DFT results

NaSn3Te4 [Cmmm] / r2SCAN+rVV10 / mass per unit volume 6.01 g/cm³ / formation energy ΔEcp relative to the most competing phases 10 meV per atom / cohesive energy of the solid 3.13 eV atom⁻¹ / DOS(EF) 0.43 per eV per atom
BaPd2Ga [Pnma], (101) surface / r2SCAN+rVV10 / surface formation energy 0.75 J/m^2
monoclinic nickel oxalate [No. 14] / r2SCAN+U / maximum local magnetic moment 1.70 Bohr magnetons / μ0M 0.00 T / FM stabilisation energy against the most favourable competing order -18 meV per magnetic atom
Y7Pt2Se2 [Imm2] / r²SCAN / shear modulus G 34 GPa / Young modulus 88 GPa
orthorhombic SmAgAs2 [No. 62], (111) surface / r²SCAN / work function φ 4.13 eV
L10 CoPt [P4/mmm], (101) surface, slab: large / RPBE / CO adsorption energy (RPBE) -1.22 eV
CsCl-type ScRu / r²SCAN (remark: with most of the surface rearranged) / elongation of the equilibrium crystal shape 1 / Wulff shape flatness 1 / weighted surface energy of the Wulff shape 1.997 J/m^2 / E_f of a 5 nm nanoparticle -0.307 eV atom⁻¹ / equilibrium morphology sphericity 0.97
Ca7SnMo8O32 [I-4] / r2SCANh / computed energy gap 3.14 eV
monoclinic Pd4AuB [No. 12], (10-1) surface / r²SCAN / surface formation energy 1.41 J/m^2
tetragonal Fe5Al2Si [No. 139] / r²SCAN (remark: the magnetic order is undecided) / net magnetic moment μ 0.00 μ_B/atom
FeCo8 [I4/mmm], neutral Co vacancy / r²SCAN / formation energy of a vacancy of the most electronegative species 1.81 eV / total magnetic moment difference (cell with one vacancy minus perfect cell) -1.58 Bohr magnetons
ZrGe2O6 [P-31m] / HSE06 / computed minimum direct band gap 5.54 eV
tetragonal CaCr4C4 [No. 87] / revTPSS / ΔHf -0.09 eV atom⁻¹
tetragonal Fe4Zn [No. 87] / r²SCAN / net magnetic moment μ 2.13 μ_B/atom
monoclinic NaSbBr4 [No. 15], (130) surface / r2SCAN+rVV10 / surface formation energy 0.22 J/m^2
tetragonal Sc4ZrN5 [No. 87] / r²SCAN / bulk modulus B0 225 GPa
Mg2Ge2As3P [C2] / derived from a search for surface states (r2SCAN) / surface-to-bulk band gap ratio (semilocal DFT) 61 %
orthorhombic Mg6Rh [No. 63] / r²SCAN / atomic volume 20.3 A^3/atom
beta-gallium oxide [No. 12], Ca-for-Ga substitution / r2SCAN, against HSE06's band edges / acceptor ionisation energy (EA − EV) 1.24 eV / min(ET − EV, EC − ET) for the deepest defect level 1.24 eV
triclinic Tm7Ta8MnC16 [No. 2] / r²SCAN (remark: 4f moments left out; the magnetic order is undecided) / maximum local magnetic moment 3.14 Bohr magnetons / μ0M 0.00 T / magnitude of the spin polarization at the Fermi level 0.00 % / FM stabilisation energy against the most favourable competing order -2 meV per magnetic atom
hexagonal ZrNbGa [No. 194] / r2SCAN+rVV10 / bulk modulus B0 145 GPa
cubic perovskite barium zirconate / DD-r2SCANH with spin-orbit coupling / computed energy gap 5.59 eV; vs lab value: band gap = 4.97 eV (powder, 295 K, diffuse reflectance)
hexagonal Th2Mg3Cd [No. 194], (11-20) surface / r2SCAN+rVV10 / work function φ 3.78 eV
orthorhombic Ta6Mo5Os [No. 71] / r2SCAN+rVV10 / atomic volume 16.4 A^3/atom